formula	symmetry	system	theory	remark	result	experiment
disodium hexafluorotitanate (Na₂TiF₆)	P6̄2m	keeping the Na₂ZrF₆ lattice	HSE06+BSE	-	EB of the lowest-lying direct exciton 2.492 eV; lowest bright exciton energy 3.693 eV; index of refraction at 589 nm (excitons included) 1.781	unstrained Na2TiF6 (P321): refractive index = 1.419 (at 589 nm, middle principal value)
Zr₃TiNb₂N₆	C2/m	-	r²SCAN	-	mean atomic volume 11.2 Å³/atom	-
Pb₄CdTe₅	I4/mmm	-	MACE-MPA-0 (machine-learned potential)	-	lowest Γ-point phonon frequency excluding acoustic modes (imaginary reported as negative) -51.25 cm⁻¹	-
Cs2SeCl4Br2	I4/mmm	-	HISS	-	calculated energy gap 3.29 eV	-
CdHgO₂	P6₃/mmc	-	r2SCAN+D3(BJ)-ATM	-	mean atomic volume 16.3 Å³/atom	CdHgO2 (C2/m): volume = 15.04 Å³/atom (diffraction)
Sc₂ZnAl₃	R3̄m	ε_biax = -0.75% in the (0001) plane	AM05	-	mean atomic volume 17.2 Å³/atom	-
BaMgInSn₂	I4̄m2	-	GGA-PBEsol	-	D(E) averaged from about 0.2 eV below to about 0.2 eV above EF 0.363 states/eV per atom; Voigt–Reuss–Hill shear modulus 14.05 GPa; E_Hill 37.77 GPa; single-crystal elastic constant C11 63.15 GPa; single-crystal elastic constant C12 22.73 GPa; single-crystal elastic constant C13 32.98 GPa	-
chalcostibite copper antimony disulphide	-	+1.2% uniaxial strain parallel to [100]	r²SCAN	-	lowest Γ-point phonon frequency excluding acoustic modes (imaginary reported as negative) 34.74 cm⁻¹	-
titanium (Ti)	P6/mmm	+0.75% uniaxial strain parallel to [0001]	GFN1-xTB (tight binding)	without LO-TO splitting	highest Γ-point phonon frequency 283 cm⁻¹	-
zinc monoxide (ZnO)	P3m1	ε_biax = -1.2% in the (0001) plane	r²SCAN	-	strain energy per atom 2.582 meV per atom; half-trace of the in-plane stress tensor (compression negative) -2.930 GPa	-
PdAuAg	I4mm	-	EAM (force field)	-	Voigt–Reuss–Hill shear modulus 37.29 GPa; E_Hill 103.2 GPa; single-crystal elastic constant C11 216.4 GPa; single-crystal elastic constant C12 100.9 GPa; single-crystal elastic constant C13 131.8 GPa; single-crystal elastic constant C33 169.4 GPa	-
Ag₂Al₂STe₂Se	C2	-	TASK	doubtful	hole conductivity effective mass (directional harmonic mean) 0.473 mₑ	-
YZn₃Ga₄	P4/mmm	-	r2SCAN-L	-	mean atomic volume 17.9 Å³/atom	-
manganic fluoride (MnF₃)	R3̄c	keeping the CoF₃ lattice	HSE	-	calculated energy gap 0.00 eV	-
NaAgIn₂Se₃Te	P1	-	GGA-PBEsol	-	enthalpy of formation -0.51 eV/atom	-
Cu₂ScGaSe₄	I4̄2m	-	MACE-MPA-0+D3(BJ) (machine-learned potential)	-	mean atomic volume 22.7 Å³/atom	-